First-principles data

At the GGA-PBEsol level, trigonal Al₆N₅P (P3m1, no. 156) shows a lattice constant a of 3.204 Å and a lattice constant c of 15.86 Å.

At the PBE+D3(BJ) level, Sb at the Te position (site 3 of 4) in monoclinic MoTe₂ (P2₁/m, no. 11) (1 out of 16) shows a lattice constant a of 6.330 Å, a lattice constant b of 3.465 Å, a lattice constant c of 13.19 Å, a mean distance from the doped site to its 3 nearest neighbours of 2.744 Å and a change in volume per atom of -0.847 %.

Experimentally, Ca3NSb (Pm-3m) has a = 4.854 Å (powder X-ray diffraction). According to GGA-PBEsol, cubic Ca₃NSb (Pm3̄m, no. 221) has a lattice constant a of 4.810 Å, a density of 3.819 g/cm³, a mean distance to the nearest neighbour of 2.604 Å and a mean distance from N to its 6 nearest neighbours of 2.405 Å.

At the GGA-PBEsol level, tetragonal MnCoPrSi₂ (I4̄m2, no. 119) shows a lattice constant a of 3.956 Å, a lattice constant c of 9.443 Å, a density of 6.987 g/cm³, a mean distance to the nearest neighbour of 2.429 Å and a shortest distance between two atoms of 2.270 Å.

In experiments on Sn2La2O7 (Fd-3m), a = 10.703 Å (pyrochlore, neutron powder diffraction). According to r²SCAN, cubic Sn₂La₂O₇ (Fd3̄m, no. 227) has a lattice constant a of 10.73 Å.

According to GGA-PBEsol, Nb at the W position in trigonal Mo₂W (P3̄m1, no. 164) (biaxially strained by +1.2% in the (0001) plane ({111} in cubic notation), 16.7% replaced by niobium) has a lattice constant a of 4.493 Å, a lattice constant c of 2.700 Å, a mean distance from the doped site to its 8 nearest neighbours of 2.747 Å and a change in volume per atom of 0.272 %.

According to GGA-PBE, Se at the Te position (site 1 of 3) in a sheet of BiSb₃S₃Te₃ (1 out of 6) has a lattice constant a of 4.124 Å, a lattice constant b of 7.153 Å, a height between the outermost atoms of 7.196 Å, a mean distance from the doped site to its 6 nearest neighbours of 3.035 Å and a change in area per atom of -0.972 %.

At the GGA-PBEsol level, Si at the N position (next to 3 Al and 1 In) in trigonal AlInN₂ (P3m1, no. 156) ((0001) biaxial strain ε∥ = +1.6% (ordered-cell indexing), 5.56% Si) shows a lattice constant a of 3.360 Å, a lattice constant c of 5.506 Å, a mean distance from the doped site to its 4 nearest neighbours of 2.389 Å and a change in volume per atom of 2.021 %.